Simulation summary

- I2Br (C2), +3% uniaxial strain parallel to [010]: MACE-MPA-0+D3(BJ) (machine-learned potential) (remark: without LO-TO splitting) highest Γ-point phonon frequency 176 cm^-1
- SnGe3O6 (R3): rVV10 (remark: without LO-TO splitting) highest Γ-point phonon frequency 602 cm^-1
- Mg3CdTe4 (magnesium cadmium telluride) (P-43m): optB88-vdW (remark: without LO-TO splitting) highest Γ-point phonon frequency 282 cm^-1
- InBSb2 (R3m): GGA-PBEsol (remark: without LO-TO splitting) highest Γ-point phonon frequency 609 cm^-1
- Sr2SnO4 (Cmce): MACE-MPA-0 (machine-learned potential) (remark: without LO-TO splitting) highest Γ-point phonon frequency 705 cm^-1
- TiV3C2 (titanium vanadium carbide) (P3m1): HISS (remark: without LO-TO splitting) highest Γ-point phonon frequency 706 cm^-1
- Ne (Pm-3n): rVV10 (remark: doubtful: two programs disagree under rVV10; without LO-TO splitting) highest Γ-point phonon frequency 131 cm^-1
- Sc2AuCu (Fm-3m): HSE (remark: without LO-TO splitting) highest Γ-point phonon frequency 236 cm^-1
- La2Pt4ZnAg3 (C222): r²SCAN (remark: without LO-TO splitting) highest Γ-point phonon frequency 182 cm^-1
- GaB2P2Sb (P3m1): HSE (remark: without LO-TO splitting) highest Γ-point phonon frequency 737 cm^-1
- SiO2 (P6322): B1WC (remark: without LO-TO splitting) highest Γ-point phonon frequency 1273 cm^-1 [experiment: SiO2 (rutile (stishovite), P42/mnm): highest zone-centre phonon = 967 cm⁻¹ (Raman scattering)]
- TaZn7 (Fm-3m): PET-OMat-S (machine-learned potential) (remark: without LO-TO splitting) highest Γ-point phonon frequency 201 cm^-1
- GeSc2Se4 (R3m): r2SCAN+rVV10 (remark: without LO-TO splitting) highest Γ-point phonon frequency 299 cm^-1
- Ca3SiO (Imma), -2% biaxial strain in the (001) plane: HSE (remark: without LO-TO splitting) highest Γ-point phonon frequency 421 cm^-1
- CuBOSe (Cc), P = 6 GPa: r²SCAN (remark: without LO-TO splitting) highest Γ-point phonon frequency 1153 cm^-1
- Li5PS (P4/mmm), -0.8% uniaxial strain parallel to [001]: GGA-PBEsol (remark: without LO-TO splitting) highest Γ-point phonon frequency 487 cm^-1